Simulation summary

Se2Te4V3 (P-6m2, hexagonal) by rVV10 → formation energy -0.33 eV/atom
MnFe4Ni3 (Pmm2) by AM05 (remark: doubtful: it includes the strain energy of another functional's geometry) → formation energy 0.02 eV/atom
B2Co3Dy (P6/mmm, hexagonal) by DFT-PBEsol → formation energy -0.56 eV/atom
BaSi2 (P6/mmm, hexagonal) by DFT-r2SCAN → formation energy -0.39 eV/atom; vs measured: BaSi2 (Pnma): formation enthalpy = -140 kJ/mol (powder, Knudsen effusion vapour pressures)
CuGeZr (P4/nmm, tetragonal) by DFT-r2SCAN → formation energy -0.65 eV/atom
Fe6O (P-31m, trigonal) by DFT-HSE06 → formation energy -0.26 eV/atom
MoS8SnTi2 (P3m1, trigonal) by DFT (LDA) (remark: doubtful: it includes the strain energy of another functional's geometry) → formation energy -1.00 eV/atom
BaIn2O4 (R-3m, rhombohedral) by SCAN+rVV10 (remark: doubtful: it includes the strain energy of another functional's geometry) → formation energy -2.09 eV/atom
Cl2HK (R-3m, rhombohedral) by PET-OMat-S+D3(BJ) (machine-learned potential) → formation energy -1.47 eV/atom
CdMg3O6Pb (R3m, rhombohedral) by MS-B86bl (remark: doubtful: it includes the strain energy of another functional's geometry) → formation energy -1.49 eV/atom
LiNbSe3 (R-3, rhombohedral) by vdW-DF-C09 → formation energy -0.87 eV/atom
Ca2O5Sc2 (C2/m, monoclinic) by DFT-PBEsol → formation energy -3.34 eV/atom
AgNi7 (Fmm2, orthorhombic) by DFT-PBEsol → formation energy 0.16 eV/atom
Nb2Ta (Cmmm, orthorhombic) by SevenNet-l3i5 (machine-learned potential) → formation energy -0.01 eV/atom
CaFr4P2 (R-3m, rhombohedral) by DFT-HSE06 → formation energy -0.21 eV/atom
CaNiSi3 (Cmmm, orthorhombic) by TM → formation energy -0.53 eV/atom